Simulation summary

formula  symmetry  case  theory  remark  result  measured
ReNiZn4Cd2  P4/mmm  -  r2SCAN  -  reflectance at 589 nm 44.29 %; real part of the complex refractive index at 589 nm 3.168; Im(ñ) at 589 nm 2.318; real part of the complex refractive index at 193 nm 1.202; Im(ñ) at 193 nm 2.496  -
ordered Mg6ZnIn1.5Ga0.5  P-6  -  AM05  -  electronic DOS in a window of about ±0.4 eV centered on the Fermi energy 0.394 states/eV per atom  -
Cu2GeMnS4  I-42m  +2% biaxial strain in the (001) plane  r2SCAN  -  highest spin moment of any atom 4.348 μ_B; median optical transition energy 4.881 eV; elastic strain energy 4.057 meV atom⁻¹; average in-plane stress (tensile positive) 1.771 GPa  unstrained Cu2GeMnS4 (Pmn21): ordered moment 4.3 μB (for Mn, neutron diffraction)
Al2STe2  C2/m  -  r2SCAN+D3(BJ)  -  mean first-shell distance ⟨R⟩ for the Al site 2.180 angstrom  -
Mo2Re2S7Se  P3m1  at 2 GPa  rev-vdW-DF2  -  volume per atom 17.3 A^3/atom  -
MgO6Sn5  P4mm  -1% biaxial strain in the (001) plane  MACE-MPA-0+D3(BJ) (machine-learned potential)  -  volume per atom 17.7 A^3/atom  -
Sr2LiAgIn4Sn2  Amm2  -  HSE06  -  formation energy per atom -0.42 eV/atom  -
GaGeKO4  I-4  I-4 order with 33% unlike pairs  LDA  doubtful: it includes the strain energy of another functional's geometry  ΔE relative to the I-4 ordered structure (100% unlike pairs) 66.28 meV atom⁻¹  -